Calculated properties

Task: estimate the r2SCAN result for TiTa8 [I4/mmm].
Answer: G-modulus 52 GPa and tensile modulus 143 GPa

Task: estimate the r²SCAN+rVV10 result for CsInTe (cesium indium telluride) [Pnma, #62].
Answer: G-modulus 8 GPa and tensile modulus 20 GPa

Task: estimate the PBEsol result for C49 TiSi2 [Cmcm].
Answer: G-modulus 116 GPa and tensile modulus 273 GPa
Measurements on TiSi2 (C49, Cmcm) find a Young's modulus of 142 GPa (film, wafer curvature). Measurements on TiSi2 (Fddd) find a shear modulus of 116.9 GPa (single crystal, Hill average of Nakamura's measured elastic constants).

Task: estimate the r2SCAN result for MgNi3Si2 (magnesium nickel silicide) [P63/mmc, #194].
Answer: G-modulus 73 GPa and tensile modulus 187 GPa